DFT results

[r²SCAN+D4] ScTe2 (space group P-3m1): atomic volume = 30.5 Å³/atom
[r2SCAN] Co4Al2O9 (space group P-3c1), (10-14) surface, no spin: surface energy per unit area = 2.53 J/m^2
[r2SCAN] G-phase Ge7Ni16Ti6: degree of current spin polarization (negative when minority-spin dominated) = 0.00 %, lowest intraband plasma frequency over all polarization directions = 1.96 eV, ħω_p (largest principal component) = 1.96 eV, resistivity × mean free path (ρλ) = 24.9 10⁻¹⁶ Ω m², resistivity times electron mean free path along the axis where the product is smallest = 24.9 10⁻¹⁶ Ω m², ρ_0λ along the worst transport axis = 24.9 10⁻¹⁶ Ω m²
[HSE06] KS2V (space group R-3m): theoretical minimum direct band gap = 2.01 eV
[r2SCAN] HgMn2S3 (space group P3m1): calculated density = 4.90 g/cc, formation energy ΔE_cp relative to the most competing phases = 29 meV/atom, E_coh per atom = 3.42 eV atom⁻¹
[r2SCAN] GeO4Ti (space group Cmmm): formation energy from the elements = -2.56 eV atom⁻¹
[r²SCAN+rVV10] AsLaTe (space group Pnma): atomic volume = 28.5 Å³/atom; vs observed: volume 28.05 Å³/atom (153 K, diffraction)
[HSE06+D3] tin(II) selenide (space group R-3m): net magnetization = 0.00 μ_B/atom
[r²SCAN+rVV10] HfZrSe2 (space group P-6m2): calculated density = 9.09 g/cc, formation energy ΔE_cp relative to the most competing phases = -1 meV/atom, E_coh per atom = 6.00 eV atom⁻¹, Fermi-level density of states = 0.07 per eV per atom
[r²SCAN+rVV10] Cs2In2S3Te (space group Cm): calculated density = 4.18 g/cc, formation energy ΔE_cp relative to the most competing phases = 66 meV/atom, E_coh per atom = 3.40 eV atom⁻¹
[HSE06] S6V3W (space group P6_322): theoretical energy band gap = 0.79 eV
[r²SCAN, for the best-conducting or the mean polarisation] δ-niobium mononitride (remark: above a zero of ε1 at 3.73 eV that is too damped to count): energy of the lowest-lying plasmon mode for the most conducting or the mean polarization = 16.24 eV
[HSE06, with r²SCAN's spin-orbit correction] Ge2O5Sr (space group Pnma): theoretical bandgap of the photodiode absorber = 4.56 eV
[the Boltzmann equation for a metal (on r²SCAN's electron-phonon coupling, with PBEsol's spin-orbit correction)] Ba8Pd3Pt2 (space group C2/m): electron MFP at 300 K (r²SCAN, incl. SOC correction if any) = 10.5 nm, resistivity due to phonon scattering at 300 K, calculated with the r2SCAN functional and any correction for spin-orbit interaction = 49.51 uOhm cm, 300 K resistivity of 8-nm-wide square nanowires from r2SCAN, corrected for spin-orbit interaction where applicable = 82.9 uOhm cm, electron Drude lifetime τ_D at T = 300 K from r2SCAN, with spin–orbit correction if any = 23.6 fs, r2SCAN electrical resistivity anisotropy ratio (max/min, including any SOC correction) = 1.85, electrical resistivity due to phonon scattering at 300 K in the direction of highest conductivity (r²SCAN plus any spin-orbit coupling correction) = 40.66 uOhm cm
[r²SCAN+U, quasi-harmonic to first order] AlB2O6Ti (space group C2/c): orientation-averaged CLTE at 300 K calculated with r²SCAN+U = 6.5 ×10⁻⁶ K⁻¹, r2SCAN+U mean CLTE, 300 K to 1000 K = 8.6 ×10⁻⁶ K⁻¹, thermodynamic Grüneisen parameter at 300 K from r2SCAN with a Hubbard U correction = 1.40, r2SCAN+U thermal pressure coefficient at 300 K = 4.10 MPa/K
[r²SCAN+rVV10] Na9CoSi6O18 (space group R-3): calculated density = 3.16 g/cc, formation energy ΔE_cp relative to the most competing phases = 44 meV/atom, E_coh per atom = 5.33 eV atom⁻¹
[r2SCAN] tetragonal perovskite rubidium tantalate (space group P4mm): compression modulus = 134 GPa
[r²SCAN, with independent particles] IrOs4Ru2 (space group P6_3/mmc): film extinction coefficient at 365 nm = 4.52, n (film, λ = 365 nm) = 3.29
[Boltzmann equation in r²SCAN+rVV10] CdCsRbSe4Si (space group I222): off-diagonal share of the phonon thermal conductivity at 300 K (r2SCAN including dispersion interactions) = 15 %, anisotropy factor κ_lat(max)/κ_lat(min) at T = 300 K from the BTE with the r2SCAN meta-GGA = 2.64, lowest directional κ_L at 300 K (r2SCAN, phonon BTE) = 0.52 W m⁻¹ K⁻¹, mean relative phonon linewidth at 300 K (dispersion-corrected r2SCAN) = 4.2 %, orientation-averaged phonon thermal conductivity at 300 K from r²SCAN Boltzmann transport calculations = 0.82 W m⁻¹ K⁻¹
[r2SCAN] BiInS4Tl2 (space group C2/m): low-frequency dielectric constant = 51.6
[r²SCAN+U] iron sesquioxide (space group Pnnm): largest site-resolved magnetic moment = 3.82 Bohr magnetons, saturation magnetization = 0.00 T, FM stabilisation energy against the most favourable competing order = -280.7 meV per magnetic atom; vs observed: Fe2O3 (α, corundum, R-3c): ordered moment 5 μB (for Fe); Fe2O3 (γ (maghemite)): saturation magnetisation 0.503 T (bulk)
[r²SCAN+rVV10] AlB2Li2 (space group R-3m): net magnetization = 0.00 μ_B/atom
[harmonic phonons in HSE06 (as a correction to r²SCAN's)] K2CuAuS4 (space group Amm2), element: Cu: minimum Γ-point optical mode frequency with the HSE06 hybrid functional (imaginary modes negative) = 28 cm^-1, maximum HSE06 phonon frequency at Γ (no NAC) = 404 cm^-1, lowest phonon frequency at cell-doubling wavevectors (HSE06, negative if imaginary) = 20 cm^-1, minimum phonon frequency ω_min from the HSE06 hybrid functional (negative if imaginary, otherwise 0) = 0 cm^-1, highest phonon wavenumber from the HSE06 hybrid functional = 407 cm^-1, mean phonon wavenumber at the HSE06 level = 180 cm^-1
[HSE06] Be2MgO3 (space group Pbcn): formation energy from the elements = -2.79 eV atom⁻¹
[r²SCAN+U] nickel chlorate (space group Pa-3): calculated density = 3.03 g/cc, formation energy ΔE_cp relative to the most competing phases = 73 meV/atom
[Boltzmann equation in the hybrid HSE06] Cu2O5Zn3 (space group I-4m2), temperature: 300: HSE06 average phonon linewidth-to-frequency ratio at 300 K = 1.0 %, fractional contribution of the wave-like channel to κ_ph at T = 300 K (BTE, HSE06 force constants) = 1.11 %
[r²SCAN+U] CdNiO4Pt (space group P4_122): theoretical minimum direct band gap = 2.04 eV, theoretical band gap in the presence of spin-orbit coupling = 1.85 eV
[r²SCAN+rVV10] P4S6 (space group F-43m): formation energy from the elements = -0.12 eV atom⁻¹; vs observed: P2S3 (phase not stated): formation enthalpy -19.2 kcal/mol, or -0.167 eV/atom (298 K)
[r2SCAN] CaN2W (space group R3m): rigidity modulus = 163 GPa, modulus of elasticity in tension = 401 GPa
[HSE06] B2KLi11O16P6 (space group Imm2): theoretical energy band gap = 1.18 eV
[r²SCAN+U] Cu3Co2RhO6 (space group C2/m): formation energy from the elements = -0.99 eV atom⁻¹
[r²SCAN+DMFT at 600 K with a fixed double counting, paramagnetic, with an assumed rate for phonons] Co3Fe3Rh2 (space group P4/mmm), double counting: fixed, bands: r2scan, kelvin: 600: paramagnetic-state electrical resistivity at 600 K from dynamical mean-field theory = 69 uOhm cm, Seebeck coefficient S of the paramagnetic phase at T = 600 K from DMFT = -1 uV/K